First-principles data

[r2SCAN+rVV10 with independent particles and HSE06's gap, where absorption reaches 1 per μm] SbSBr [Pnma], on the r2SCAN+rVV10 structure (remark: by direct transitions alone, 0.24 eV above the indirect gap): computed optical bandgap = 2.63 eV [expt.: band gap = 2.2 eV (single crystal, photoconductivity spectrum)]
[HSE06+D3] monoclinic AlNa3F6 [P21/c, #14]: computed Eg^dir = 9.55 eV
[LC-ωPBE] orthorhombic SnSr2S3F2 [Pnma, #62], at the r²SCAN equilibrium geometry: computed energy gap = 8.30 eV [expt.: SnSr2S3F2 (orthorhombic): band gap = 3.06 eV]
[vdW-DF3-opt2] orthorhombic CeTe3 [Cmcm, #63]: enthalpy of formation = -0.99 eV/atom
[vdW-DF2] cubic BAs [F-43m]: zone-center TO phonon frequency = 644 cm^-1 [expt.: zone-centre TO phonon = 695 cm⁻¹ (zinc blende, Raman scattering)]
[rVV10] monoclinic TaCl5 [C2/m, #12]: mean atomic volume = 26.1 A^3/atom [expt.: volume = 26.38 Å³/atom (193 K, diffraction)]
[DFT (r2SCAN)] mullite-type Mn2BiO5: elastic stiffness constant C33 = 289 GPa, elastic stiffness constant C44 = 83.1 GPa, elastic stiffness constant C66 = 71.4 GPa
[r2SCAN, harmonic] beta-Cs2SO4 (remark: without LO-TO splitting): maximum zone-center phonon frequency (no LO-TO splitting) = 1134 cm^-1
[r2SCAN+D4] Tl2S [R3]: lattice parameter along the a axis = 12.263 angstrom, unit-cell edge length c = 18.413 angstrom [expt.: a = 12.12, c = 18.175 Å (carlinite)]
[revPBE] Li2GeO3 [Cmc21]: bulk modulus K = 61 GPa
[r2SCAN+U] Ba3Cr2O8 [R-3m]: net magnetic moment μ = 0.15 μB/atom
[vdW-DF-cx] orthorhombic perovskite OsNaO3: enthalpy of formation = -1.34 eV/atom
[r2SCAN+D4] trigonal ZrLi2F6 (remark: the highest of several in any direction): long-wavelength LO phonon frequency ωLO = 638 cm^-1
[revPBE+D3] D03 GaFe3: site-resolved spin magnetic moment of Fe = 2.41 Bohr magnetons [expt.: ordered moment = 1.7 μB (for Fe)]
[DFT (r2SCAN)] stannite SnCoCu2S4 (remark: the highest polar mode's): zone-center TO phonon frequency = 343 cm^-1
[G0W0@r2SCAN] K2ZnSn2Se6 [P4/ncc], on the r2SCAN+rVV10 structure: computed Eg^dir = 3.12 eV